compound; space group; case; observed; method; B0 [GPa]
Cs2AuF4; I4/mmm; -; -; SevenNet-l3i5 (machine-learned potential); 27
ordered Hf0.5Zr0.5N; P4/nmm; -; -; MACE-MPA-0 (machine-learned potential); 264
cubic PbTiO3; Pm-3m; -; PbTiO3 (tetragonal perovskite, P4mm): bulk modulus 85.7 GPa (X-ray diffraction); PW91; 179
hafnium orthosilicate; F-43m; -; -; MACE-MPA-0 (machine-learned potential); 107
Cs5RbCl6; P2/m; -; -; PET-MAD-S 1.6 (machine-learned potential); 18
lithium indium telluride; Imma; -; -; MACE-MPA-0 (machine-learned potential); 29
NbTi3Ge4; Pmmm; -; -; PET-OMAD-S (machine-learned potential); 125
Al4PAs3; Pmm2; -; -; GFN1-xTB (tight binding); 68
AlB2-type yttrium diboride; -; -; -; PBEsol; 173
Ga2AlAsSb2; P3m1; -; -; LDA; 60
TiTaFe2; Fm-3m; -; -; PBEsol; 225
cubic lanthanum aluminum oxide; Pm-3m; -; LaAlO3 (R-3c): bulk modulus 195.8 GPa (average of Carpenter et al.'s measured elastic constants); PBE; 192
GaAl2As3; P3m1; -; -; PET-MAD-S 1.6 (machine-learned potential); 67
nickel; -; -; bulk modulus 190 GPa (fcc); PBEsol; 234
willemite-II silicon nitride; I-43d; -; Si3N4 (β, P63/m): bulk modulus 225 GPa (ceramic, sintered with 2 wt% Al2O3 and 6 wt% Y2O3, over 99.5% dense); GFN1-xTB (tight binding); 216
ordered In0.75Ga0.25As; P-43m; -; -; SevenNet-0 (machine-learned potential); 46
YIn5N6; P2/m; -; -; PET-OMAD-S (machine-learned potential); 161
CdZnS2; P3m1; on the lattice of CdZnSe2; -; PBE+D3; 32
Sn2Ge2SeTe3; Cm; -; -; PET-OMat-S (machine-learned potential); 29
cubic HfO2; Fm-3m; -; HfO2 (PbCl2 type, Pnma): bulk modulus 340 GPa; PBEsol; 272
CuPTe2; R-3m; -; -; PET-OMat-S (machine-learned potential); 68
ZrSi; Cmmm; on the lattice of TiSi; -; LDA; 289
ordered NaCl0.75Br0.25; I4/mmm; -; -; PBE; 23
RuCo3Si8; Cmmm; -; -; PBE; 176